Lattice constant a: calculated and measured

V3As2 (P4/m). Measurements give 9.413 Å (diffraction). Calculations give 9.318 Å with GGA-PBEsol.

CsAg5Te3 (P42/mnm). In the lab it is 14.67 Å and 14.672 Å (diffraction). Calculations give 14.89 Å with HSE, 14.89 Å with GGA-PBE and 14.79 Å with r²SCAN.

Zr5ZnSb3 (P63/mcm). In the lab it is 8.607 Å (Mn5Si3 type, Zn-filled) and 8.555 Å (Hf5Sn3Cu type). Calculations give 8.63 Å with r²SCAN.

In7Te10 (R32). In the lab it is 14.873 Å (diffraction). Calculations give 14.86 Å with GGA-PBEsol, 15.32 Å with HSE and 15.44 Å with GGA-PBE.

Mo6AgS8 (R-3). Experiment gives 9.31 Å (powder, diffraction), 9.307 Å (rhombohedral Chevrel phase) and 9.32 Å (rhombohedral, hexagonal axes). Calculations give 9.416 Å with GGA-PBE.

Rb2SbCl6 (Fm-3m). In the lab it is 10.18 Å (K2PtCl6 type) and 10.14 Å (293 K, diffraction). Calculations give 10.08 Å with GGA-PBEsol and 10.21 Å with r²SCAN.

Na3OBr antiperovskite. Measurements give 4.566 Å (295 K, powder X-ray diffraction) and 4.562 Å (powder, synchrotron XRD). Calculations give 4.608 Å with GGA-PBE and 4.549 Å with GGA-PBEsol.

half-Heusler MgNiBi. In the lab it is 6.15 Å (C1), 6.166 Å (cubic fluorite-like) and 6.162 Å (MgAgAs type). Calculations give 6.177 Å with GGA-PBEsol and 6.276 Å with GGA-PBE.

LiBa4Sb3O12 (Im-3m). In the lab it is 8.217 Å. Calculations give 8.239 Å with r²SCAN.

CrF3 (R-3c). Experiment gives 4.986 Å (time-of-flight neutron powder diffraction). Calculations give 5.071 Å with HSE, 5.111 Å with PBE0 and 4.913 Å with r²SCAN.

LaPtSi (I41md). Measurements give 4.247 Å (powder XRD), 4.249 Å (tetragonal, ordered derivative of alpha-ThSi2 type, powder, X-ray diffraction), 4.25 Å (polycrystal, powder XRD) and 4.249 Å (LaPtSi type). Calculations give 4.279 Å with GGA-PBE, 4.28 Å with r²SCAN and 4.212 Å with DFT-LDA.

GdCr6Ge6 (P6/mmm). In the lab it is 5.18 Å (polycrystal, powder X-ray diffraction). Calculations give 5.123 Å with PBE+U.

SrSi2 (I41/amd). In the lab it is 4.438 Å (α-ThSi2 type) and 4.429 Å (diffraction). Calculations give 4.348 Å with DFT-LDA.

PrCrGe3 (P63/mmc). Experiment gives 6.142 Å (single crystal, 295 K, single-crystal X-ray diffraction). Calculations give 6.179 Å with GGA-PBE.

tetragonal CeC2. In the lab it is 3.87 Å (C11, CaC2 type), 3.878 Å (diffraction) and 3.88 Å (CaC2 type). Calculations give 3.812 Å with r²SCAN, 3.771 Å with GGA-PBE and 3.876 Å with HSE.

matlockite-type CaFBr. Experiment gives 3.883 Å (PbFCl type). Calculations give 3.828 Å with GGA-PBEsol.